First-principles data

orthorhombic Pb3(B3O7)(NO3) [#62], r2SCAN-optimized structure / r2SCANh / theoretical minimum direct band gap: 4.38 eV
rhombohedral BiFeO3 [R3c] / HSE06+D3 / theoretical minimum direct band gap: 3.48 eV
orthorhombic CsNbB2O6 [#31], r2SCAN-optimized structure / LC-ωPBE / theoretical minimum direct band gap: 10.64 eV
rhombohedral CdCl2 (cadmium chloride) [#166] / r2SCAN0 / theoretical minimum direct band gap: 6.27 eV; vs experiment: band gap 6.4 eV (single crystal, near-normal-incidence reflectance)
trigonal Cs3Sb2Br9 (cesium antimony bromide) [#164] / HSE06, corrected for spin-orbit coupling / theoretical minimum direct band gap: 2.45 eV; vs experiment: band gap 2.36 eV (trigonal)
KV2O4(IO3)3 [Ima2], on the r2SCAN structure / LC-ωPBE / theoretical minimum direct band gap: 7.89 eV
calcite-type iron carbonate / vdW-DF-cx / theoretical minimum direct band gap: 0.22 eV
grossite (calcium dialuminate) / RPBE / theoretical minimum direct band gap: 4.01 eV
cubic BaSrTi2O6 (BST50) [#225] / DFT (r2SCAN) / theoretical minimum direct band gap: 2.21 eV; vs experiment: BaSrTi2O6 (alloy, Pm-3m): smallest direct gap 3.96 eV (film, optical transmittance)
2H-tin disulfide, at the r2SCAN+rVV10 geometry / HSE06 with spin-orbit coupling / theoretical minimum direct band gap: 2.74 eV; vs experiment: smallest direct gap 2.88 eV (CdI2 type, single crystal, forbidden direct transitions, optical absorption)
Fe2Mo3O8 [P63mc], on the r2SCAN+U structure / r2SCAN0 / theoretical minimum direct band gap: 2.91 eV; vs experiment: band gap 1.08 eV (300 K, ellipsometry)
orthorhombic silver chromate / MS2 / theoretical minimum direct band gap: 1.43 eV
NaLuS2 [R-3m], on the r2SCAN structure / G0W0@HSE06 / theoretical minimum direct band gap: 5.24 eV
melilite-type strontium magnesium disilicate / B3LYP / theoretical minimum direct band gap: 6.86 eV
orthorhombic InBr (indium(I) bromide) [#63] / r2SCANh / theoretical minimum direct band gap: 2.12 eV; vs experiment: smallest direct gap 2.33 eV (2 K, polarised reflection)
orthorhombic Ba2InSbSe5 [#36], at the r2SCAN+rVV10 geometry / G0W0@PBE / theoretical minimum direct band gap: 2.10 eV
orthorhombic AgNbO3 (silver niobate) [#57], r2SCAN-optimized structure / r2SCANh / theoretical minimum direct band gap: 2.94 eV; vs experiment: optical gap 2.8 eV (roughly, at an unstated temperature, by optical absorption, on a polycrystal)
pyrite-type osmium disulfide / r2SCAN, corrected for spin-orbit coupling / theoretical minimum direct band gap: 0.22 eV
manganosite (manganese(II) oxide), cell and ions relaxed in r2SCAN+U / B3LYP / theoretical minimum direct band gap: 4.01 eV
tetragonal BaCuTeF [#129] / AM05 / theoretical minimum direct band gap: 0.89 eV; vs experiment: band gap 2.3 eV
beta-germanium nitride [#176] / PBE0 / theoretical minimum direct band gap: 4.48 eV
CsSbS2 [P21/c] / PBE0 / theoretical minimum direct band gap: 3.44 eV
forsterite (magnesium orthosilicate) / revPBE+D3 / theoretical minimum direct band gap: 4.98 eV; vs experiment: band gap 8.7 eV (forsterite, 300 K, normal-incidence specular reflectance)
1T-zirconium diselenide, at the r2SCAN+rVV10 geometry / HSE06 with spin-orbit coupling / theoretical minimum direct band gap: 1.63 eV; vs experiment: smallest direct gap 1.61 eV
cubic thallium(III) oxide, at the HSE06 geometry / G0W0@HSE06 / theoretical minimum direct band gap: 0.50 eV; vs experiment: band gap 1.4 eV (degenerate n-type)
YAG garnet, r2SCAN-optimized structure / hybrid DFT (HSE06) / theoretical minimum direct band gap: 6.26 eV; vs experiment: optical gap 6.2 eV (garnet, approximate, ultraviolet absorption)
cesium silver antimony chloride double perovskite [#225] / DFT (LDA) / theoretical minimum direct band gap: 2.19 eV
α-lanthanum sulfide / DFT (LDA) / theoretical minimum direct band gap: 0.73 eV; vs experiment: La2S3 (γ, Th3P4-defect structure, I-43d): optical gap 2.9 eV
Tl2Te3 [Cc], on the r2SCAN+rVV10 structure / mBJ / theoretical minimum direct band gap: 0.94 eV; vs experiment: Tl2Te3 (C2/c): band gap 0.68 eV
spinel Sn3N4 [Fd-3m], on the r2SCAN structure / r2SCANh / theoretical minimum direct band gap: 1.57 eV; vs experiment: band gap 1.6 eV (powder, soft X-ray absorption and emission spectroscopy)
1T-zirconium disulfide [#164] / PBE0 / theoretical minimum direct band gap: 3.27 eV
Pb2Nb2O3(SeO3)4 [C2/c] / r2SCAN0 / theoretical minimum direct band gap: 4.95 eV